Simulation summary

SiSSe, sheet
functional: r²SCAN
remark: doubtful
ionization energy: 6.31 eV

Mg3Zn2CdTe6 (P31m), (10-10) surface, 20.1 Å film
functional: PBE0@PBE
ionization energy: 6.34 eV

Mg$_2$CdZnO$_4$ (No. 166), (11$\bar{2}$0) slab, 7.7 Å film
functional: PBE+D3(BJ)
ionization energy: 4.64 eV

ZrSSe (P3m1), sheet, 2 layers
functional: rev-vdW-DF2
remark: doubtful
ionization energy: 5.88 eV

α-gallium(III) oxide (No. 167), (0001) slab, 9.1 Å film
functional: PBE
ionization energy: 6.83 eV

aluminum oxide, (0001) film, about 9 Å thick, with In for the outermost Al
functional: SCAN
ionization energy: 4.67 eV

chalcopyrite CuInSe2 (I-42d), (110) surface, 8.2 Å film
functional: revPBE+D3
ionization energy: 4.89 eV
observed: CuInSe2 (I-42d): ionisation energy = 5.65 eV (single crystal, (011) face, photoelectron spectroscopy)

α-quartz germania, (0001) slab, 7.6 Å film
functional: PBE
ionization energy: 8.19 eV